* Mg3CdO4 (P2/m): HSE06 calculated energy gap 3.3 eV
* TaWN2 (Pmm2), lattice fixed to that of VWN2: PBEsol calculated energy gap 0.0 eV
* Fe2CoNi (P4/mmm), -2.25% isotropic strain within the (001) plane: r2SCAN calculated energy gap 0.0 eV
* LuBiO3 (I4/mcm): WC calculated energy gap 0.0 eV
* Ga2Te5 (I4/m): PBEsol calculated energy gap 0.7 eV [experiment: Ga2Te5 (I4/m): smallest direct gap = 1.36 eV (film, optical absorption corrected for scattering)]
* BaAu2Se2 (I4/mmm): PBEsol calculated energy gap 0.0 eV
* Cs2PdF6 (Fm-3m), ε_[111] = -2%, uniaxial: HSE06@PBE calculated energy gap 4.5 eV
* AlN, ε_[0001] = +2%, uniaxial: HSE03 calculated energy gap 5.3 eV [experiment: unstrained AlN (wurtzite, P63mc): band gap = 6.2 eV (298 K)]
* baddeleyite-type TaNO: PBE0@PBE calculated energy gap 4.0 eV [experiment: band gap = 2.4 eV]
* inverse perovskite LiSrH3 (Pm-3m): WC calculated energy gap 1.7 eV
* AgCu3O2 (R-3m): GW (G₀W₀@PBE) calculated energy gap 1.4 eV
* TaNbMo2S8 (Pm), -1.2% uniaxial strain along [010]: r2SCAN+rVV10 calculated energy gap 0.0 eV
* γ-P3N5: PBE0@PBE calculated energy gap 4.9 eV [experiment: P3N5 (amorphous): optical gap = 5.1 eV (film, approximate value)]
* GaSb (I-4m2): HSE06 calculated energy gap 0.0 eV [experiment: GaSb (F-43m): band gap = 0.67 eV (298 K)]
* ZrO2 (Pca21), -2% isotropic strain within the (001) plane: HSE06@PBE calculated energy gap 5.9 eV [experiment: ZrO2 (phase not stated): band gap = 5.8 eV (gate oxide)]
* InPb4Te5 (I4/mmm), ε_[100] = -3%, uniaxial: r2SCAN calculated energy gap 0.0 eV
* Fe2Co3Ni3 (P-4m2), +1.5% [110]/[001] shear strain: PBEsol calculated energy gap 0.0 eV
* GaP, +0.8% isotropic strain within the (001) plane: PBE calculated energy gap 1.5 eV [experiment: unstrained GaP (sphalerite, F-43m): band gap = 2.35 eV (298 K)]
* CaPb2Zr3O9 (P4mm), -0.5% isotropic strain within the (001) plane: vdW-DF-cx calculated energy gap 2.6 eV
* KRbAl2Ge2O8 (P3), +2% isotropic strain within the (0001) plane: HSE06 calculated energy gap 5.2 eV
* MnCoS2 (R-3m), ε_[0001] = -1%, uniaxial: TPSS calculated energy gap 0.0 eV
* 3R-MoSSe (R3m), +1% isotropic strain within the (0001) plane: PBE calculated energy gap 0.7 eV [experiment: MoSSe (Janus 1H monolayer, P3m1): optical gap = 1.75 eV (monolayer, 77 K, photoluminescence)]
* Zn3V2O8 (Cmce), +2.4% biaxial strain in the (100) plane: r2SCAN calculated energy gap 3.1 eV [experiment: unstrained Zn3V2O8 (Cmce): band gap = 2.96 eV (powder, UV-vis absorption edge with integrating sphere)]
* Cu2Ru2AsSb (P4mm): PBE calculated energy gap 0.0 eV